{"compound": "InCr5Te8", "space_group": "C2/m", "method": "PBE", "heat of formation [eV per atom]": -0.18}
{"compound": "TiSb2S5", "space_group": "C2/m", "method": "vdW-DF-cx", "heat of formation [eV per atom]": -0.64}
{"compound": "Li3Mn2O4", "space_group": "P-42c", "method": "r²SCAN", "heat of formation [eV per atom]": -1.91}
{"compound": "La2Cu2I", "space_group": "R-3m", "method": "PBE", "crystal density [g/cm³]": 6.29, "atomization energy per atom [eV per atom]": 3.96, "total DOS at the Fermi energy [per eV per atom]": 0.77}
{"compound": "Hg2TeBr6", "space_group": "P1", "method": "r²SCAN", "r2SCAN electronic dielectric constant": 4.83}
{"compound": "CsTaB2O6", "space_group": "Pmn21", "method": "DD-r2SCANH with spin-orbit coupling", "DD-r2SCANH minimum direct gap minus fundamental gap [eV]": 0.34}
{"compound": "iron(III) titanate", "space_group": "Cc", "method": "r2SCAN+U", "largest atomic magnetic moment [μB]": 3.97, "saturation magnetisation μ_0M_s [T]": 0.00, "FM stabilisation energy against the most favourable competing order [meV per magnetic atom]": -143}
{"compound": "Ta3C2S2", "space_group": "P-6m2", "system": "NM calculation", "method": "PBE", "heat of formation [eV per atom]": -0.79}
{"compound": "Li2FeNbO6", "space_group": "R3", "method": "PBE", "heat of formation [eV per atom]": -1.93}
{"compound": "NaMnTiF6", "space_group": "P42nm", "method": "r²SCAN", "average volume per atom [Å³/atom]": 13.0}
{"compound": "Pd5Ag2ZnSn2", "space_group": "R-3m", "method": "r²SCAN", "heat of formation [eV per atom]": -0.39}
{"compound": "Li5CBr", "space_group": "P-6m2", "method": "r²SCAN", "magnetic moment per atom [μB/atom]": 0.00}
{"compound": "Ti5FeGe2", "space_group": "Cmcm", "method": "PBEsol", "magnetic moment per atom [μB/atom]": 0.00}
{"compound": "Lu3TlN", "space_group": "Pm-3m", "method": "r²SCAN", "crystal density [g/cm³]": 12.24, "atomization energy per atom [eV per atom]": 5.04, "total DOS at the Fermi energy [per eV per atom]": 0.36}
{"compound": "Li2MgSn", "space_group": "F-43m", "method": "r2SCAN+rVV10", "average volume per atom [Å³/atom]": 19.2}
{"compound": "Cr3GeN", "space_group": "Cmcm", "method": "r²SCAN", "largest atomic magnetic moment [μB]": 2.48, "saturation magnetisation μ_0M_s [T]": 0.00, "Fermi-level spin polarization magnitude [%]": 0.0}
{"compound": "cadmium dihydroxide", "space_group": "Imm2", "method": "HSE06", "theoretical energy gap [eV]": 2.91, "experimental value": "Cd(OH)2 (P-3m1): band gap 4.45 eV (nanostructure, 40 nm, optical absorption)"}
{"compound": "TlAgTe", "space_group": "P213", "method": "r2SCAN+rVV10", "heat of formation [eV per atom]": -0.18, "experimental value": "TlAgTe (Pnma): formation enthalpy -63.6 kJ/mol (298 K, EMF)"}
{"compound": "LaRh2In", "space_group": "Fm-3m", "method": "PBE", "incompressibility [GPa]": 110}
{"compound": "FeRhO4", "space_group": "I41md", "method": "r2SCAN+U", "current spin polarization P (maximized over direction) [%]": 0.0, "max. AM spin splitting [eV]": 0.00, "average AM spin splitting [eV]": 0.000, "altermagnetic (AM) stabilisation energy ΔE = min(E_non-AM) − min(E_AM) [meV per magnetic atom]": -53.9}
{"compound": "Li2WO4·H2O", "space_group": "P2/c", "method": "r2SCAN+rVV10", "average volume per atom [Å³/atom]": 9.9}
{"compound": "Zr2Au", "space_group": "I4/mmm", "method": "PBE", "average volume per atom [Å³/atom]": 21.3, "experimental value": "volume 20.52 Å³/atom (diffraction)"}
{"compound": "CaCuGaP2", "space_group": "P3m1", "method": "r2SCAN+rVV10", "heat of formation [eV per atom]": -0.71}
{"compound": "TiFeP", "space_group": "Pnma", "system": "no spin", "method": "r²SCAN", "crystal density [g/cm³]": 6.18, "atomization energy per atom [eV per atom]": 5.21, "total DOS at the Fermi energy [per eV per atom]": 0.804}
{"compound": "TlLaBr6", "space_group": "R3", "method": "r²SCAN", "magnetic moment per atom [μB/atom]": 0.00}
{"compound": "ZrOTe", "space_group": "R-3m", "method": "HSE06", "theoretical energy gap [eV]": 0.29}
{"compound": "YBiTe3", "space_group": "P21/m", "method": "r2SCAN+rVV10", "crystal density [g/cm³]": 6.44, "energy relative to competing phases [meV/atom]": 39, "atomization energy per atom [eV per atom]": 3.82, "experimental value": "YBiTe3 (Bi2Te2S type, R-3m): density 6.78 g/cm³ (directly measured density)"}
{"compound": "RbAlAs2S5", "space_group": "C2", "method": "r2SCAN+rVV10", "average volume per atom [Å³/atom]": 27.1}
{"compound": "NaLiAuBi", "space_group": "Amm2", "method": "PBE", "average volume per atom [Å³/atom]": 24.9}
{"compound": "cubic trisilver phosphate", "method": "HSE06", "theoretical minimum direct energy gap [eV]": 1.91}
{"compound": "Co2SnSe4", "space_group": "Pmn21", "method": "r²SCAN", "largest atomic magnetic moment [μB]": 2.26, "saturation magnetisation μ_0M_s [T]": 0.00, "FM stabilisation energy against the most favourable competing order [meV per magnetic atom]": -121}
{"compound": "(NH4)2S4", "space_group": "P21212", "method": "DD-RSH-CAM", "theoretical difference between the lowest direct and fundamental band gaps (E_dir − E_g) in DD-RSH-CAM [eV]": 0.16}